Calculated properties

Tl2WO4 (space group C2), (001) surface / DFT-r2SCAN / ionization energy 5.7 eV
Os6Ti2Sc6SrBaSb2 (space group P4mm) / DFT-r2SCAN / formation energy -0.7 eV/atom
W4TaC5 (space group P63/mmc) / DFT-r2SCAN / density 15.40 g/cm³ / energy above competing phases 77 meV/atom / cohesive energy 7.99 eV/atom / states at Fermi level 0.37 per eV per atom
ScTe4 (space group P4/mcc) / r²SCAN+rVV10 / volume 31 Å³/atom
AlSc3Mn2Mg2Li4O12 (space group C2), neutral O vacancy (VO), O-rich regime / r²SCAN+U / formation energy 6.9 eV
AlNa3Te3 (space group Cmce) / r²SCAN+rVV10 / volume 33 Å³/atom; vs experiment: AlNa3Te3 (P21/c): volume = 31.50 Å³/atom (diffraction)
(001) AlGa4BeIr6 surface (space group P21) / DFT-r2SCAN / surface energy 1.9 J/m2
AgTa35Te5Se5 (space group P4) / r²SCAN+rVV10 / shear modulus 25 GPa / Young's modulus 70 GPa
(100) HfNTe surface (space group P4/nmm) / DFT-r2SCAN (remark: perhaps lowered by a distortion) / surface energy 0.2 J/m2
TcNbO6 (space group P-421m) / r²SCAN+rVV10 / density 4.98 g/cm³ / energy above competing phases 18 meV/atom / cohesive energy 5.86 eV/atom
GeO2 (space group I41/amd) / DFT-r2SCAN / density 5.60 g/cm³ / energy above competing phases 83 meV/atom / cohesive energy 4.92 eV/atom; vs experiment: GeO2 (phase not stated): density = 4.28 g/cm³, cohesive energy = 5.01 eV per atom (heats of formation)
(101) HfRh2Ge surface (space group I4/mmm) / DFT-r2SCAN / work function 4.7 eV